SbAsTeSe2 (R3m) was studied in hybrid DFT (HSE06), where its calculated minimum vertical gap between the valence and conduction bands equals 0.72 eV.

Li2NbH6 (P-62m) was studied in DFT (r2SCAN), where its density equals 2.82 g cm⁻³, its formation energy ΔE_cp relative to the most competing phases equals 35 meV atom⁻¹, its crystal binding energy relative to isolated atoms equals 2.91 eV/atom and its DOS at the Fermi level equals 0.17 per eV per atom.

Within r2SCAN+rVV10, PrMgRh (Pnma) is found to have a formation energy of -0.56 eV/atom.

Within DFT (r2SCAN), LaThCo4 (R3m) is found to have an incompressibility of 93 GPa.

Mn2FeSbO6 (R3) was studied in the RPA on the spins' coupling (on r2SCAN+U's orbitals), where its E_AFM − E_FM (RPA) equals -88 meV per magnetic atom.

the Heusler Fe2VSi(110) surface was studied in DFT (r2SCAN), where its surface energy equals 2.39 J/m².

Within r2SCAN+U, Fe10O11 (P-1) is found to have a density of 5.57 g cm⁻³ and a formation energy ΔE_cp relative to the most competing phases of 41 meV atom⁻¹.

AlGeTe3 (R-3) was studied in r2SCAN+rVV10, where its incompressibility equals 29 GPa.

NaAgMnTe2 (P3m1) was studied in r2SCAN+rVV10, where its density equals 5.44 g cm⁻³, its formation energy ΔE_cp relative to the most competing phases equals 6 meV atom⁻¹ and its crystal binding energy relative to isolated atoms equals 3.15 eV/atom.

the MgTaN2(100) surface (I41/amd) was studied in DFT (r2SCAN), where its surface energy equals 1.47 J/m².

chalcopyrite CdSiAs2 (I-42d) (light: sun, lifetime: 1, gap: HSE06, bands: semilocal) was studied in HSE06, with r2SCAN's spin-orbit correction, where its calculated absorber band gap in the cell equals 1.39 eV. As measured, it has a band gap of 1.6 eV.

BaRhSn (P21/c) was studied in DFT (r2SCAN), where its net magnetization equals 0.00 μB per atom.

Within DFT (r2SCAN), Na4FeAl3O8 (P1) (remark: the magnetic order is undecided) is found to have a maximum local magnetic moment of 3.69 μ_B, a magnetisation μ_0M of 0.29 T and a lowest energy among non-FM spin configurations, referenced to FM of 0.0 meV per magnetic atom.

CuFeO3 (R-3) was studied in hybrid DFT (HSE06), where its formation energy equals -1.01 eV/atom.

L12 Ni3Ge (Pm-3m) (double counting: fixed, bands: r2scan, kelvin: 600) was studied in r2SCAN+DMFT at 600 K with a fixed double counting, paramagnetic, where its DMFT bandgap E_g in the PM phase equals 0.0 eV, its largest long-lived local moment along one axis in paramagnetic DMFT equals 0.08 μ_B and its maximum root-mean-square z component of the instantaneous local moment in DMFT equals 0.99 μ_B.

SmCrTeO6 (P-31c) was studied in DFT (r2SCAN), where its direction-averaged CLTE at 300 K (full QHA with r2SCAN) equals 4.0 ×10⁻⁶ K⁻¹ and its percentage of the positive CTE contribution offset by negative-Grüneisen modes at 300 K (r2SCAN) equals 5 %.

LuThSe2 (R-3m) was studied in DFT (r2SCAN), where its formation energy equals -1.76 eV/atom.

the Sc3Cu2Ga(12-34) surface (P-3m1) was studied in DFT (r2SCAN), where its surface energy equals 1.52 J/m².

Within r2SCAN+rVV10, the chalcopyrite ZnSiP2(102) surface (I-42d) is found to have a surface energy of 1.16 J/m².

the POClF2(110) surface (Pnma) was studied in r2SCAN+rVV10, where its surface energy equals 0.12 J/m².

the Fe5Co(111) surface (Cmmm) was studied in DFT (r2SCAN), where its surface energy equals 2.76 J/m².

Within DFT (r2SCAN), Y4Al4O11 (P1) is found to have a calculated band gap of 2.20 eV.

Within PBEsol+DMFT at 600 K with a fixed double counting, paramagnetic, NbNiAs2 (Pnma) is found to have a DMFT bandgap E_g in the PM phase of 0.0 eV, a ratio of the DMFT effective mass to the band mass of 1.15, a DMFT Sommerfeld coefficient C_el/T per formula unit of 4.0 mJ/(mol K²), a maximum root-mean-square z component of the instantaneous local moment in DMFT of 1.72 μ_B and a largest long-lived local moment along one axis in paramagnetic DMFT of 0.04 μ_B.

Within DFT (r2SCAN), Co2Sn13 (P-1) is found to have a formation energy of 0.13 eV/atom.